DFT results

r²SCAN run on GeO2 (P1) finished: cell volume per atom = 19.7 Å3/atom; vs experiment: GeO2 (P42/mnm): volume 9.26 Å³/atom (diffraction)
PBEsol run on Y4RuNi3 (P4/mmm) finished: cell volume per atom = 18.6 Å3/atom
PBEsol run on Al5GaSbAs5 (No. 156), -4.5% (0001) biaxial strain finished: cell volume per atom = 22.2 Å3/atom
PET-OMat-S (machine-learned potential) run on Ti3HfSi2C6 (No. 156), +1.5% (0001) biaxial strain finished: cell volume per atom = 13.0 Å3/atom
PET-MAD-S 1.6 (machine-learned potential) run on Na2HfF6 (sodium hexafluorohafnate(IV)) (No. 189) finished: cell volume per atom = 11.0 Å3/atom
HISS run on Sc2PBi (No. 194), +0.5% (11-20) biaxial strain finished: cell volume per atom = 22.7 Å3/atom
TM run on AlCuMg4 (No. 97) finished: cell volume per atom = 18.9 Å3/atom
SevenNet-0 (machine-learned potential) run on RuIr (P4/nmm) finished: cell volume per atom = 14.2 Å3/atom
PET-MAD-S 1.6 (machine-learned potential) run on SiTe2 (silicon ditelluride) (No. 122) finished: cell volume per atom = 34.0 Å3/atom
r²SCAN run on V3Ta2MoC3 (No. 156) finished: cell volume per atom = 12.1 Å3/atom
PBEsol run on Al2RuTi (No. 216), -1.2% (001) biaxial strain finished: cell volume per atom = 14.1 Å3/atom
PBEsol run on LiAu (No. 141) finished: cell volume per atom = 15.1 Å3/atom
r²SCAN run on Ti3HfC4 (No. 221) finished: cell volume per atom = 10.8 Å3/atom
SevenNet-l3i5 (machine-learned potential) run on RbBrF2 (R-3m), -1.5% biaxial strain in the (0001) plane (remark: doubtful: it relaxed to a cell whose proportions differ from the given one's by over 8%) finished: cell volume per atom = 27.4 Å3/atom
r2SCAN+D3(BJ) run on Ar (argon) (No. 223) finished: cell volume per atom = 39.6 Å3/atom
PBEsol run on BaCaZn2Ga2 (P-3m1) finished: cell volume per atom = 23.4 Å3/atom
MACE-MPA-0 (machine-learned potential) run on K2CaIBr3 (Cm), +3% uniaxial strain along [010] finished: cell volume per atom = 37.1 Å3/atom
r²SCAN run on AuRbS2 (No. 47) finished: cell volume per atom = 28.2 Å3/atom
r2SCAN+SOC run on TiNb2SiC4 (No. 156) finished: cell volume per atom = 12.9 Å3/atom
PET-OMAD-S (machine-learned potential) run on Zn2CaAs2 (No. 164) finished: cell volume per atom = 20.4 Å3/atom; vs experiment: volume 21.03 Å³/atom (diffraction)
r²SCAN run on Sn2TlPtBa (No. 44) finished: cell volume per atom = 27.8 Å3/atom
PBEsol run on La6N4SeS (No. 12) finished: cell volume per atom = 20.4 Å3/atom
LDA run on Zn3V (No. 221) finished: cell volume per atom = 12.8 Å3/atom; vs experiment: volume 14.24 Å³/atom (diffraction)
MS1 run on ZrNbCN (No. 160) finished: cell volume per atom = 11.7 Å3/atom
LDA run on Ga4Sc3Si2 (No. 189) finished: cell volume per atom = 16.5 Å3/atom
r2SCAN+rVV10 run on Zn3Rh2Y (No. 191) finished: cell volume per atom = 16.3 Å3/atom
r²SCAN run on cubic FeBaO3, at 6 GPa finished: cell volume per atom = 11.8 Å3/atom; vs experiment: FeBaO3 (R3m) at ambient pressure: volume 13.08 Å³/atom (293 K, diffraction)
PBEsol run on Mo3WN4 (P-6m2), +1.6% uniaxial strain along [11-20] finished: cell volume per atom = 10.0 Å3/atom
HSE06 run on chalcopyrite copper gallium ditelluride finished: cell volume per atom = 27.6 Å3/atom
PET-OMat-S (machine-learned potential) run on GdKTe2 (No. 166), +0.8% strain applied along the [0001] axis finished: cell volume per atom = 37.3 Å3/atom; vs experiment: unstrained GdKTe2 (R-3m): volume 35.66 Å³/atom (diffraction)
rev-vdW-DF2 run on Sn6AuNi5 (No. 148), at 12 GPa finished: cell volume per atom = 16.6 Å3/atom
MACE-MPA-0 (machine-learned potential) run on GaRuMg (No. 47), +1.6% (100) biaxial strain finished: cell volume per atom = 19.0 Å3/atom